Ca2Mn2N in P4/mmm by HSE → calculated Eg 0.00 eV
alpha-quartz BeF2 in P3121 by GGA-PBEsol → calculated Eg 8.22 eV
ordered MgGe₀.₅Si₀.₅O₃ in R3, rhombohedral by PBE0@PBE → calculated Eg 7.47 eV
PbSi₂ in Cm, monoclinic by SCAN → calculated Eg 0.00 eV
In₇Cu₂Ag₂Au in P2, monoclinic, -2% equibiaxial strain in (001) by GGA-PBEsol → calculated Eg 0.00 eV
ordered AlP₀.₅As₀.₂₅Sb₀.₂₅ in Pmm2, orthorhombic, 1.5 GPa by rSCAN → calculated Eg 0.77 eV
ordered Sn₀.₅Ge₀.₅O₂, freestanding sheet by HSE06+D3(BJ) → calculated Eg 4.43 eV
Hf2SSe3, sheet by HSE06@PBE → calculated Eg 1.48 eV
CdZnTe2 in R3m, +3.38% shear strain between [1-100] and [11-20] by HSE06@PBE → calculated Eg 1.44 eV
Pb₂BeS₂Se in P3m1, trigonal, in the BeCd₂S₂Se lattice by r²SCAN → calculated Eg 0.21 eV
elpasolite CLYC, 1.5 GPa by HSE03 → calculated Eg 6.07 eV; vs expt.: Cs2LiYCl6 (Fm-3m) at ambient pressure: band gap 7.5 eV (estimate from optical spectroscopy)
ordered Si₀.₅Ge₀.₃₇₅Sn₀.₁₂₅ in Cm, monoclinic, +2.4% uniaxial deformation along [010] by PBE0 → calculated Eg 1.43 eV
NbZrO₄ in P2₁2₁2, orthorhombic, in the ZrTiO₄ lattice by r²SCAN (remark: doubtful: a missing or small moment may come from starting with too little spin, or none) → calculated Eg 0.00 eV
Zn₃Ge₃P₄I₄ in Imm2, orthorhombic by GGA-PBEsol → calculated Eg 0.00 eV
NbTiAlO₆ in P4₂nm, tetragonal, +2% uniaxial deformation along [110] by rSCAN → calculated Eg 2.38 eV
rock-salt cesium hydride by HSE → calculated Eg 2.80 eV; vs expt.: band gap 4.4 eV (at zero pressure)